{"formula": "rhombohedral NaYF4", "sg": "#166", "case": "ε = +1.5% along [0001], all other strain components zero", "xc": "HSE06", "calculated band gap [eV]": 8.80}
{"formula": "metacinnabar (HgS)", "xc": "HSE06", "calculated band gap [eV]": 0.38, "experimental value": "HgS (F-43m): optical gap = 0.54 eV (film, absorption edge from transmission and reflection)"}
{"formula": "hexagonal La2Sc2Si3", "sg": "#187", "case": "P = 1.5 GPa", "xc": "rSCAN", "calculated band gap [eV]": 0.00}
{"formula": "trigonal Ga2AlPAs2", "sg": "#156", "case": "uniaxially strained by +1.2% along [0001]", "xc": "PBE", "calculated band gap [eV]": 0.73}
{"formula": "NaSb2NbO6", "sg": "P4mm", "xc": "HSE06@PBE", "calculated band gap [eV]": 1.64}
{"formula": "chalcopyrite NaPN2", "sg": "#122", "case": "biaxially strained by -2.4% in the (001) plane", "xc": "PBE0@PBE", "calculated band gap [eV]": 6.78}
{"formula": "wurtzite GaP", "sg": "#186", "case": "uniaxially strained by +1% along [1-100]", "xc": "WC", "calculated band gap [eV]": 1.18, "experimental value": "GaP (wurtzite, P63mc): band gap = 2.13 eV (nanostructure, 4 K)"}
{"formula": "rutile GeO2", "xc": "GW (G₀W₀@PBE)", "calculated band gap [eV]": 3.63, "experimental value": "band gap = 4.68 eV (rutile)"}
{"formula": "SnO2", "sg": "P3221", "xc": "HSE03", "calculated band gap [eV]": 3.09, "experimental value": "SnO2 (phase not stated): band gap = 3.5 eV (approximate value, undoped n-type)"}
{"formula": "NaCl-type SnSb", "case": "uniaxially strained by +1% along [111]", "xc": "LDA", "calculated band gap [eV]": 0.00, "experimental value": "unstrained SnSb (alloy, R-3m): band gap = 0 eV (metallic, no gap)"}
{"formula": "rhombohedral VHfCN", "sg": "#160", "case": "biaxially strained by -0.5% in the (0001) plane", "xc": "WC", "calculated band gap [eV]": 0.00}
{"formula": "wurtzite LiBr", "xc": "GW (G₀W₀@PBE)", "calculated band gap [eV]": 7.49, "experimental value": "LiBr (Fm-3m): band gap = 7.9 eV"}
{"formula": "PtPdSe2S2", "case": "two-dimensional crystal, uniaxial Δa/a0 = +1.5% at fixed transverse dimensions, with a the shortest lattice vector", "xc": "PBEsol+SOC", "calculated band gap [eV]": 1.14}
{"formula": "zinc-blende GaSb", "case": "uniaxially strained by +1% along [111]", "xc": "PBE0", "calculated band gap [eV]": 0.88, "experimental value": "unstrained GaSb (zincblende, F-43m): band gap = 0.81 eV (4 K)"}
{"formula": "HfZr2TiSi8", "sg": "Cm", "xc": "PBEsol", "calculated band gap [eV]": 0.00}
{"formula": "tetragonal Ge2Si", "sg": "#119", "xc": "PBE0@PBE", "calculated band gap [eV]": 1.57}